RPBE predicts that rutile niobium dioxide has a mean density of states in a window of roughly ±0.2 eV centred on E<sub>F</sub> of 0.540 states/eV per atom.
PBEsol+D3 gives Ge<sub>2</sub>O<sub>8</sub>SiSn in Immm (biaxial ε<sub>∥</sub> = -2.4%, (010) plane) a computed minimum direct band gap of 2.181 eV.
PET-OMat-S (machine-learned potential) predicts that Nb<sub>2</sub>Si<sub>4</sub>TiZr in Pmm2 has a wavenumber of the lowest-lying optical phonon at the Brillouin zone centre (negative if imaginary) of -57.24 1/cm.
EAM (force field) predicts that Co<sub>2</sub>FePd in Pmm2 has a wavenumber of the lowest-lying optical phonon at the Brillouin zone centre (negative if imaginary) of 102.1 1/cm.
DFT-PBEsol gives A15 AuTi<sub>3</sub> (biaxial ε<sub>∥</sub> = +2%, (001) plane) a mean density of states in a window of roughly ±0.2 eV centred on E<sub>F</sub> of 1.000 states/eV per atom, a strain energy per atom of 11.06 meV per atom and a mean in-plane normal stress in the tension-positive convention of 5.652 GPa.
PBE+D3(BJ) gives CdSn2CuO4 in Pmm2 (at 6 GPa) a mean density of states in a window of roughly ±0.2 eV centred on E<sub>F</sub> of 0.480 states/eV per atom.
rev-vdW-DF2 predicts that As4S4TeSe in Imm2 (+3% uniaxial strain along [100]) has a strain energy per atom of 4.810 meV per atom and a longitudinal stress in uniaxial tension (+) or compression (−) of 1.862 GPa.
PBE+D3(BJ) gives BiIr2NbS8 in Pmn21 (-2% biaxial strain in the (001) plane) a volume of 19 Å3/atom.
DFT (LDA) predicts that ordered Sn<sub>0.5</sub>Ge<sub>2.5</sub>N<sub>4</sub> in Pm (remark: doubtful) has a reciprocal of the direction-averaged inverse hole effective mass of 5.138 m_e.
r²SCAN+rVV10 gives ordered LiCl<sub>0.8</sub>Br<sub>0.2</sub> in I4/mmm (under an applied pressure of 4 GPa) a wavenumber of the lowest-lying optical phonon at the Brillouin zone centre (negative if imaginary) of 73.31 1/cm.
DFT-PBEsol gives Al<sub>5</sub>InN<sub>6</sub> in Cm a minimum first-shell distance around N of 1.844 Å and a distance from nitrogen to the furthest atom in its first coordination sphere of 2.145 Å.
revPBE gives Ba2N in R-3m (at 2 GPa) a computed E<sub>g</sub> of 0.0 eV. Measurements on Ba2N (R-3m) at ambient pressure find a band gap of 0 eV (metallic, no gap).